First-principles data

1. scheelite-type zirconium germanate(001) surface, 10.5 Å thick film: r²SCAN valence band maximum below the vacuum level 7.90 eV
2. Ti2NbVO8 (space group #1): GGA-PBEsol mean separation ⟨d⟩ between niobium and its 6 closest neighbors 1.984 angstrom
3. ZrTi4N5 (space group Immm): GGA-PBE volume per atom 10.2 Å³ per atom
4. Sn2S3Se (space group #12): r²SCAN+D3(BJ) average spacing between neighboring layers 6.058 angstrom
5. cadmium(II) chloride, substitutional Br on the Cl site (Br(Cl)) in a sheet, sublattice concentration 1/24: r²SCAN substitution energy E_sub 0.26 eV
6. Rb2MnS2 (space group Ibam), neutral H interstitial, 30-atom cell: GGA-PBE (remark: not the ground state) net spin magnetisation per cell 29 μB, maximum site-projected spin moment 4.072 μB
7. rhombohedral molybdenum disulphide, freestanding sheet, 4 ML: DFT-LDA cleavage energy 0.21 J/m²
8. Cd3Br4Cl2 (space group P-1): PET-OMat-S+D3(BJ) (machine-learned potential) ΔH_f -1.19 eV per atom
9. zinc-blende cadmium telluride: optB88-vdW volume per atom 36.6 Å³ per atom [experiment: volume = 34.01 Å³/atom (diffraction)]
10. ScInAl2N4 (space group #156), neutral Al vacancy (V(Al)) (site 2 of 2), 32 atoms/cell: vdW-DF-C09 (remark: doubtful) calculated largest gap near E_F 0.718 eV
11. InAlSb2(11-20) surface (space group #160), 9.0 Å thick film: r²SCAN (remark: doubtful: it includes the strain energy of another functional's geometry) surface formation energy 0.51 J/m²
12. SnGe6Si (space group P3m1): GFN1-xTB (tight binding) DOS within ~0.4 eV of E_F 0.102 states/eV per atom
13. InAlBN3 (space group #8), neutral In on the Al site (In(Al)) (site 1 of 2), 36 atoms/cell: HSE06@PBE calculated largest gap near E_F 2.009 eV, calculated ε(lowest unoccupied) − ε(highest occupied) 2.009 eV
14. α-cristobalite silicon dioxide (space group #92), substitutional B on the Si site (B(Si)), sublattice concentration 1/8: PBE+D3 (remark: doubtful: it includes the strain energy of another functional's geometry) substitution energy E_sub 3.60 eV
15. Ga2Al2Sb3As (space group P3m1): GGA-PBEsol ΔH_f -0.15 eV per atom
16. TaVC(11-20) surface (space group #156), 6.1 Å thick film: GGA-PBEsol DOS within ~0.2 eV of E_F 1.009 states/eV per atom
17. Zr2CSn MAX phase, substitutional Si on the C site (Si(C)), sublattice concentration 1/8: GGA-PBE DOS within ~0.4 eV of E_F 0.404 states/eV per atom
18. SbTe(10-10) surface (space group #164), 8.7 Å thick film: GGA-PBEsol surface formation energy 0.48 J/m²
19. PbBrI (space group R3m), sheet, 2 layers: rev-vdW-DF2 nearest-neighbor distance averaged over all atoms 3.124 angstrom, thickness t measured between outermost atomic centres 10.31 angstrom, average spacing between neighboring layers 6.740 angstrom
20. zinc-blende SiGe(110) surface, H-terminated 7.9 Å slab: PW91 calculated minimum direct energy gap 1.352 eV
21. Au3Cu (space group #123), substitutional Fe on the Cu site (Fe(Cu)), sublattice concentration 1/8: DFT-LDA (remark: doubtful: it includes the strain energy of another functional's geometry) substitution energy E_sub 0.78 eV
22. CdMnS2(11-20) surface (space group #160), 6.1 Å thick film: HSE (remark: not the ground state) calculated energy band gap 2.10 eV [experiment: bulk Mn0.5Cd0.5S (alloy): optical gap = 2.24 eV (powder, direct-gap plot, (αhν)^2, diffuse reflectance Tauc plot)]
23. HfMoN2 (space group #187), neutral N vacancy (V(N)) (next to 2 Hf and 3 Mo), 32-atom supercell, elemental reference states: GGA-PBEsol defect formation energy 1.81 eV
24. cesium zirconium iodide (space group #225), substitutional Ti on the Zr site (Ti(Zr)), sublattice concentration 1/4: r²SCAN substitution energy E_sub 1.34 eV
25. LiGaAsI (space group #160): WC calculated largest gap near E_F 0.652 eV, calculated ε(lowest unoccupied) − ε(highest occupied) 0.652 eV
26. K3TaNb2O9 (space group #99), neutral Nb vacancy (V(Nb)) (site 1 of 2), 30 atoms/cell: GGA-PBEsol (remark: doubtful: the moment doesn't fit the electron count, so bands are partly filled on this k-mesh) calculated largest gap near E_F 1.003 eV, calculated ε(lowest unoccupied) − ε(highest occupied) 0.000 eV
27. MnP-type NiSi (space group Pnma), (010) surface, 10.2 Å film: GGA-PBE nearest-neighbor distance averaged over all atoms 2.269 angstrom, slab thickness between the outermost nuclei 8.324 angstrom, minimum nearest-neighbour distance 2.247 angstrom
28. zinc-blende MgSe (space group F-43m), (110) surface, 10.5 Å film: HSE06@PBE calculated minimum direct energy gap 3.667 eV [experiment: bulk MgSe (zinc blende, F-43m): band gap = 4.05 eV (300 K)]
29. PbSn2SSe2 (space group #156), substitutional Bi on the Sn site (Bi(Sn)) (next to 3 S and 3 Se), 25% Bi doping: r²SCAN (remark: doubtful) net spin magnetisation per cell 0.221 μB, maximum site-projected spin moment 0.022 μB
30. LaAlO3 (space group I4/mcm), neutral O interstitial, 40-atom cell: GGA-PBE calculated largest gap near E_F 4.021 eV, calculated ε(lowest unoccupied) − ε(highest occupied) 4.021 eV [experiment: undoped LaAlO3 (R-3c): band gap = 5.6 eV (single crystal, optical measurement)]
31. PbSnS2, freestanding sheet: GGA-PBEsol (remark: doubtful) EA 2.63 eV
32. YZrCo6B4 (space group P6/mmm): GGA-PBE crystal density 7.529 g/cm³, nearest-neighbor distance averaged over all atoms 2.196 angstrom, a 4.920 angstrom, c lattice constant 6.070 angstrom, mean separation ⟨d⟩ between yttrium and its 20 closest neighbors 2.899 angstrom, mean separation ⟨d⟩ between zirconium and its 20 closest neighbors 2.881 angstrom